SnSbTe2 in R-3m (spin polarization neglected) was studied in r²SCAN, where its mean atomic volume equals 33 A^3/atom. Within r²SCAN, CuGeAsS in Pmn21 is found to have a mean atomic volume of 20 A^3/atom. intermetallic Mg16CdAl12 in I-43m was studied in r²SCAN, where its mean atomic volume equals 20 A^3/atom. intermetallic Nb5V2 in I4/mmm was studied in GGA-PBEsol, where its mean atomic volume equals 16 A^3/atom. intermetallic Sc2Mg in Cmcm was studied in r²SCAN+rVV10, where its mean atomic volume equals 24 A^3/atom. intermetallic ThHf2Co9 in R-3m was studied in r²SCAN, where its mean atomic volume equals 14 A^3/atom. Ta4WGeB2 in I4/mcm was studied in r²SCAN, where its mean atomic volume equals 14 A^3/atom. Within r²SCAN, the barium zirconium sulfide BaZr4S8 in R-3m is found to have a mean atomic volume of 27 A^3/atom. the calcium tin selenide Ca3SnSe4 in R-3m was studied in r²SCAN+rVV10, where its mean atomic volume equals 26 A^3/atom. intermetallic TiAuAl2 in P4/mmm was studied in r²SCAN, where its mean atomic volume equals 16 A^3/atom. Within r²SCAN, Ca3Al8OsO16 in P1 is found to have a mean atomic volume of 10 A^3/atom. the manganese niobium selenide MnNb3Se8 in P63/mmc was studied in r²SCAN+rVV10, where its mean atomic volume equals 22 A^3/atom. Bi6CoO12 in P-1 was studied in r²SCAN, where its mean atomic volume equals 15 A^3/atom. Within r²SCAN, Zn2Sb2O7 in C2/c is found to have a mean atomic volume of 14 A^3/atom. Within r²SCAN, the strontium hafnium sulfide Sr2HfS4 in Pbca is found to have a mean atomic volume of 26 A^3/atom. Within r²SCAN, intermetallic RhGa5 in I4/mcm is found to have a mean atomic volume of 17 A^3/atom. NaSnSbTe3 in P3m1 was studied in r²SCAN+rVV10, where its mean atomic volume equals 31 A^3/atom. MgBe15Ge16P32 in P-4 was studied in HSE, where its mean atomic volume equals 18 A^3/atom. Within r²SCAN, Ba2CdTe3 in Pnma is found to have a mean atomic volume of 38 A^3/atom. In experiments on Ba2CdTe3 (Pnma), the volume is 37.20 Å³/atom (293 K, diffraction). the barium gold gallium fluoride Ba4Au7GaF32 in P1 was studied in r²SCAN, where its mean atomic volume equals 16 A^3/atom. Within r²SCAN+U, trirutile LiFe2F6 in P42nm is found to have a mean atomic volume of 11 A^3/atom. In experiments on it, the volume is 11.34 Å³/atom (diffraction). Within r²SCAN, intermetallic ScPd2Sn2 in Pmmn is found to have a mean atomic volume of 20 A^3/atom. Within HSE, Pt8(SO4)7(SeO4) in C2 is found to have a mean atomic volume of 15 A^3/atom. TlPb4Se5 in I4/mmm was studied in r²SCAN+rVV10, where its mean atomic volume equals 29 A^3/atom.